Computed values

| Compound | Space group | observed | Method | Remark | Result |
|---|---|---|---|---|---|
| Li2RhGe | Fm-3m, no. 225 | - | r2SCAN | - | formation energy -0.3 eV per atom |
| HfReP | P-62m, no. 189 | - | PBEsol | - | formation energy -0.9 eV per atom |
| BaSn2Te2S | Pmn21, no. 31 | - | r2SCAN | - | formation energy -0.9 eV per atom |
| NaLa3I4 | P-3m1, no. 164 | - | r2SCAN | - | density 5.92 g/cm³; energy above competing phases 41 meV/atom; cohesive energy 3.51 eV/atom; states at Fermi level 0.34 per eV per atom |
| La7Cu | P-6m2, no. 187 | - | r2SCAN | the magnetic order is undecided | largest atomic moment 0.43 μB; magnetisation 0.04 T; size of the spin polarisation at Fermi level 17 %; lead of parallel spins over the best other order 207.2 meV per magnetic atom |
| tetragonal BaCN2 | - | highest zone-centre phonon = 1960 cm⁻¹ (tetragonal, powder, FT-IR) | r2SCAN | without LO-TO splitting | highest zone-center phonon frequency 2001 cm⁻¹ |
| ordered In0.5Ga0.5I | Amm2, no. 38 | - | r2SCAN+rVV10 | without LO-TO splitting | highest zone-center phonon frequency 105 cm⁻¹ |
| ScTiTaO6 | P21/c, no. 14 | - | r2SCAN | - | volume 11 Å³ per atom |
| PbBeGeO4 | I-4, no. 82 | - | r2SCAN | - | electronic permittivity 3.92; lowest optical vibration at Γ 63 cm⁻¹; highest vibration at Γ, with the longitudinal shift 887 cm⁻¹; mean frequency of the polar vibrations 69 cm⁻¹ |
| BaSb2Te5 | P4/mmm, no. 123 | - | r2SCAN, from the optical spectrum | - | plasma energy of the free electrons 7.76 eV |
| PbAs2O6 | P-31m, no. 162 | - | DD-RSH-CAM with spin-orbit coupling | - | calculated band gap 4.9 eV |
| Zr2N2Se | P63/mmc, no. 194 | - | HSE06 | - | calculated least direct gap 2.49 eV |
| NaTaMoO6 | R3 | - | r2SCAN | without LO-TO splitting | highest zone-center phonon frequency 983 cm⁻¹ |
| Ba2LaN2Cl | P-3m1, no. 164 | - | HSE06 | - | calculated least direct gap 1.61 eV |
| BaIBr | R3m, no. 160 | BaIBr (Pnma): band gap = 5.58 eV (measured exciton peak) | r2SCAN+rVV10 | - | calculated band gap 3.5 eV |
| NbC | P63/mmc | NbC (NaCl-type, Fm-3m): cohesive energy = 8.145 eV per atom; NbC (face-centred cubic, Fm-3m): density = 7.82 g/cm³ | r2SCAN | - | density 7.76 g/cm³; cohesive energy 7.55 eV/atom; states at Fermi level 0.377 per eV per atom |
| Fe2RuIr | I4/mmm | - | r2SCAN | - | formation energy -0.1 eV per atom |
| Mg2TaN3 | Cc | - | at 0 K, r2SCAN+rVV10 | - | largest clamped Pockels coefficient r 30.76 pm/V; clamped n³r in the best direction 672.2 pm/V; largest clamped n³r over the permittivity along the field 13.51 pm/V |
| LiWSbO6 | Pbcn, no. 60 | - | HSE06 | - | calculated band gap 3.2 eV |
| Cd2Ru(CN)6 | P-31m, no. 162 | - | r2SCAN, of the electrons alone, at long wavelengths | - | birefringence 0.135; refractive index 1.916 |
| InTeI | R3m | - | r2SCAN+rVV10 | - | formation energy -0.5 eV per atom |
| Zn2(SO4)S | I-42d, no. 122 | - | HSE06 | - | calculated band gap 5.1 eV |
| NaBa4Bi3O12 | Im-3m, no. 229 | - | r2SCAN | without LO-TO splitting | highest zone-center phonon frequency 681 cm⁻¹ |
| CuMo3Te4 | P-1, no. 2 | - | r2SCAN | - | calculated band gap 0.0 eV |